First-principles data

crystal, space group, system, method, result, experiment
AgFeSb, P4/nmm, -, GGA-PBEsol, bulk modulus K 99 GPa, -
Y2LuAlO6, R-3, "biaxial ε∥ = -1%, (10-10) plane", GGA-PBEsol, total (electronic + ionic) dielectric constant 18.7, -
NaAgGa2Te4, I-4, "biaxial ε∥ = -1.5%, (001) plane", GGA-PBEsol, "energy relative to the unstrained structure 1.392 meV atom⁻¹; average in-plane normal stress (+ tensile, − compressive) -0.478 GPa", -
ScAuGe, F-43m, -, MACE-MPA-0 (machine-learned potential), average volume per atom 20.6 Å³ per atom, ScAuGe (P63mc): volume = 18.34 Å³/atom (diffraction)